DFT results

## D022 NbAl3 in I4/mmm
PBEsol, quasi-harmonic to first order results
orientationally averaged linear TEC α at T = 300 K (GGA-PBEsol): 9.0 10⁻⁶/K
mean linear CTE (300–1000 K, PBEsol): 9.9 10⁻⁶/K
mode-averaged Grüneisen parameter at 300 K calculated with the PBEsol functional: 1.52

## Th₅Bi₃Sb in P6₃/mcm, hexagonal
PBEsol, quasi-harmonic to first order results
orientationally averaged linear TEC α at T = 300 K (GGA-PBEsol): 10.3 10⁻⁶/K
mean linear CTE (300–1000 K, PBEsol): 10.6 10⁻⁶/K
mode-averaged Grüneisen parameter at 300 K calculated with the PBEsol functional: 1.80
thermal pressure coefficient αK_T at 300 K (PBEsol): 2.55 MPa/K

## Th₂Pd₃Ge₄ in Cmcm, orthorhombic
PBEsol, quasi-harmonic to first order results
orientationally averaged linear TEC α at T = 300 K (GGA-PBEsol): 10.8 10⁻⁶/K
mean linear CTE (300–1000 K, PBEsol): 11.3 10⁻⁶/K
mode-averaged Grüneisen parameter at 300 K calculated with the PBEsol functional: 2.10
thermal pressure coefficient αK_T at 300 K (PBEsol): 4.38 MPa/K

## Yb₂Tl in Pnma, orthorhombic
PBEsol, quasi-harmonic to first order results
orientationally averaged linear TEC α at T = 300 K (GGA-PBEsol): 18.4 10⁻⁶/K
mode-averaged Grüneisen parameter at 300 K calculated with the PBEsol functional: 1.27
thermal pressure coefficient αK_T at 300 K (PBEsol): 1.93 MPa/K

## xenotime YPO4 in I41/amd
PBEsol, quasi-harmonic to first order results
orientationally averaged linear TEC α at T = 300 K (GGA-PBEsol): 4.4 10⁻⁶/K
mean linear CTE (300–1000 K, PBEsol): 5.5 10⁻⁶/K
mode-averaged Grüneisen parameter at 300 K calculated with the PBEsol functional: 0.77
thermal pressure coefficient αK_T at 300 K (PBEsol): 1.79 MPa/K
expt.: linear thermal expansion coefficient 5.4 10⁻⁶/K (xenotime, high-temperature XRD)

## LiTlI₂ in I4/mcm, tetragonal
PBEsol, quasi-harmonic to first order results
orientationally averaged linear TEC α at T = 300 K (GGA-PBEsol): 46.8 10⁻⁶/K
mode-averaged Grüneisen parameter at 300 K calculated with the PBEsol functional: 2.22

## ScZrGaN in P63mc
PBEsol, quasi-harmonic to first order results
orientationally averaged linear TEC α at T = 300 K (GGA-PBEsol): 7.7 10⁻⁶/K
mean linear CTE (300–1000 K, PBEsol): 8.5 10⁻⁶/K
mode-averaged Grüneisen parameter at 300 K calculated with the PBEsol functional: 1.33

## Y₂AlSi₂ in Immm, orthorhombic
PBEsol, quasi-harmonic to first order results
orientationally averaged linear TEC α at T = 300 K (GGA-PBEsol): 10.5 10⁻⁶/K
mean linear CTE (300–1000 K, PBEsol): 11.4 10⁻⁶/K
mode-averaged Grüneisen parameter at 300 K calculated with the PBEsol functional: 1.51
thermal pressure coefficient αK_T at 300 K (PBEsol): 2.88 MPa/K

## Cu₂P in Fm-3m, cubic
PBEsol, quasi-harmonic to first order results
orientationally averaged linear TEC α at T = 300 K (GGA-PBEsol): 15.0 10⁻⁶/K
mean linear CTE (300–1000 K, PBEsol): 16.0 10⁻⁶/K
mode-averaged Grüneisen parameter at 300 K calculated with the PBEsol functional: 2.10
thermal pressure coefficient αK_T at 300 K (PBEsol): 6.12 MPa/K

## ScHf₃B₂N₃ in P3m1, trigonal
PBEsol, quasi-harmonic to first order results
orientationally averaged linear TEC α at T = 300 K (GGA-PBEsol): 6.1 10⁻⁶/K
mean linear CTE (300–1000 K, PBEsol): 7.5 10⁻⁶/K
mode-averaged Grüneisen parameter at 300 K calculated with the PBEsol functional: 1.63

## Zr3O in P-31m
PBEsol, quasi-harmonic to first order results
orientationally averaged linear TEC α at T = 300 K (GGA-PBEsol): 7.3 10⁻⁶/K
mean linear CTE (300–1000 K, PBEsol): 8.1 10⁻⁶/K
mode-averaged Grüneisen parameter at 300 K calculated with the PBEsol functional: 1.41

## rocksalt lanthanum monoselenide
PBEsol, quasi-harmonic to first order results
orientationally averaged linear TEC α at T = 300 K (GGA-PBEsol): 10.2 10⁻⁶/K
mean linear CTE (300–1000 K, PBEsol): 10.6 10⁻⁶/K
mode-averaged Grüneisen parameter at 300 K calculated with the PBEsol functional: 1.55
thermal pressure coefficient αK_T at 300 K (PBEsol): 2.31 MPa/K

## Y₃ZrC₂H₄ in P-3m1, trigonal
PBEsol, quasi-harmonic to first order results
orientationally averaged linear TEC α at T = 300 K (GGA-PBEsol): 10.2 10⁻⁶/K
mean linear CTE (300–1000 K, PBEsol): 13.2 10⁻⁶/K
mode-averaged Grüneisen parameter at 300 K calculated with the PBEsol functional: 1.68

## PaZrTc₂ in Fm-3m, cubic
PBEsol, quasi-harmonic to first order results
orientationally averaged linear TEC α at T = 300 K (GGA-PBEsol): 6.4 10⁻⁶/K
mean linear CTE (300–1000 K, PBEsol): 6.5 10⁻⁶/K
mode-averaged Grüneisen parameter at 300 K calculated with the PBEsol functional: 1.52

## Y₂RhB₆ in Pmma, orthorhombic
PBEsol, quasi-harmonic to first order results
orientationally averaged linear TEC α at T = 300 K (GGA-PBEsol): 7.1 10⁻⁶/K
mean linear CTE (300–1000 K, PBEsol): 8.9 10⁻⁶/K
mode-averaged Grüneisen parameter at 300 K calculated with the PBEsol functional: 1.52
thermal pressure coefficient αK_T at 300 K (PBEsol): 4.14 MPa/K

## Na₃TbCd₂Pb₂ in Fmm2, orthorhombic
PBEsol, quasi-harmonic to first order results
orientationally averaged linear TEC α at T = 300 K (GGA-PBEsol): 24.9 10⁻⁶/K
mode-averaged Grüneisen parameter at 300 K calculated with the PBEsol functional: 1.61
thermal pressure coefficient αK_T at 300 K (PBEsol): 2.56 MPa/K

## LaYAu in Pnma, orthorhombic
PBEsol, quasi-harmonic to first order results
orientationally averaged linear TEC α at T = 300 K (GGA-PBEsol): 9.3 10⁻⁶/K
mean linear CTE (300–1000 K, PBEsol): 9.7 10⁻⁶/K
mode-averaged Grüneisen parameter at 300 K calculated with the PBEsol functional: 1.10
thermal pressure coefficient αK_T at 300 K (PBEsol): 1.66 MPa/K

## Ac₄PdTl₁₂ in Im-3m, cubic
PBEsol, quasi-harmonic to first order results
orientationally averaged linear TEC α at T = 300 K (GGA-PBEsol): 20.1 10⁻⁶/K
mode-averaged Grüneisen parameter at 300 K calculated with the PBEsol functional: 2.19
thermal pressure coefficient αK_T at 300 K (PBEsol): 3.20 MPa/K

## ScTcB2 in Pnma
PBEsol, quasi-harmonic to first order results
orientationally averaged linear TEC α at T = 300 K (GGA-PBEsol): 5.8 10⁻⁶/K
mean linear CTE (300–1000 K, PBEsol): 7.2 10⁻⁶/K
mode-averaged Grüneisen parameter at 300 K calculated with the PBEsol functional: 1.38
thermal pressure coefficient αK_T at 300 K (PBEsol): 3.74 MPa/K

## epsilon-titanium hydride in I4/mmm, tetragonal
PBEsol, quasi-harmonic to first order results
orientationally averaged linear TEC α at T = 300 K (GGA-PBEsol): 6.5 10⁻⁶/K
mean linear CTE (300–1000 K, PBEsol): 12.0 10⁻⁶/K
mode-averaged Grüneisen parameter at 300 K calculated with the PBEsol functional: 1.18
expt.: TiH2 (Fm-3m): linear thermal expansion coefficient 12.53 10⁻⁶/K (powder, 303 to 673 K, in-situ EXAFS)

## cubic perovskite CaPdH₃
PBEsol, quasi-harmonic to first order results
orientationally averaged linear TEC α at T = 300 K (GGA-PBEsol): 11.3 10⁻⁶/K
mean linear CTE (300–1000 K, PBEsol): 15.3 10⁻⁶/K
mode-averaged Grüneisen parameter at 300 K calculated with the PBEsol functional: 1.27

## ErAlWO₆ in P312, trigonal
PBEsol, quasi-harmonic to first order results
orientationally averaged linear TEC α at T = 300 K (GGA-PBEsol): 4.8 10⁻⁶/K
mean linear CTE (300–1000 K, PBEsol): 6.1 10⁻⁶/K
mode-averaged Grüneisen parameter at 300 K calculated with the PBEsol functional: 0.89
coefficient of linear thermal expansion parallel to the a axis at 300 K calculated with PBEsol: 4.3 10⁻⁶/K
PBEsol linear thermal expansion coefficient along the b axis at 300 K: 4.3 10⁻⁶/K
c-axis coefficient of thermal expansion αc at 300 K calculated with PBEsol: 5.7 10⁻⁶/K

## α-RuP4 in P21/c
PBEsol, quasi-harmonic to first order results
orientationally averaged linear TEC α at T = 300 K (GGA-PBEsol): 5.3 10⁻⁶/K
mean linear CTE (300–1000 K, PBEsol): 6.2 10⁻⁶/K
mode-averaged Grüneisen parameter at 300 K calculated with the PBEsol functional: 1.16

## Ti₄C₃N in Pm-3m, cubic
PBEsol, quasi-harmonic to first order results
orientationally averaged linear TEC α at T = 300 K (GGA-PBEsol): 6.1 10⁻⁶/K
mean linear CTE (300–1000 K, PBEsol): 7.8 10⁻⁶/K
mode-averaged Grüneisen parameter at 300 K calculated with the PBEsol functional: 1.72
thermal pressure coefficient αK_T at 300 K (PBEsol): 4.97 MPa/K